LiSnAs (P63mc); GGA-PBEsol; density of states within about 0.2 eV of the Fermi level 0.281 states/eV per atom; elastic constant C11 71.95 GPa; elastic constant C12 78.27 GPa; elastic constant C13 6.26 GPa; elastic constant C33 50.98 GPa; elastic constant C44 5.87 GPa
Sc2InN3 (C2/m); r2SCAN+D3(BJ)-ATM; volume 11.7 Å³/atom
ZrS (I41md); r²SCAN; volume 17.9 Å³/atom [lab value: ZrS (P4/nmm): volume = 19.88 Å³/atom (diffraction)]
BeZn3Te4 (P-43m), -3% biaxial strain in the (001) plane; TM; energy relative to the unstrained cell 12.77 meV/atom; mean in-plane stress, positive in tension -2.485 GPa
Ca4CdCuO6 (C2/m); HSE; shear modulus (Hill average) 47.83 GPa; Young's modulus (Hill average) 125.3 GPa; highest zone-centre vibration of the computed cell 716.6 cm⁻¹; largest spin moment on one atom 0.661 μB; Poisson's ratio (Hill average) 0.310; longitudinal speed of sound in a polycrystal 6.233 km/s
Ba2SrRuSe6 (R-3); HISS; density of states within about 0.2 eV of the Fermi level 0.400 states/eV per atom; spin polarisation near the Fermi level -91.37 %; largest spin moment on one atom 2.052 μB
ordered Hg0.5Zn0.5GeTe2 (C2/m); PET-OMat-S (machine-learned potential); formation energy -0.09 eV/atom
Zr2NbMo3 (R-3m); PET-OMAD-S (machine-learned potential); bulk modulus 165 GPa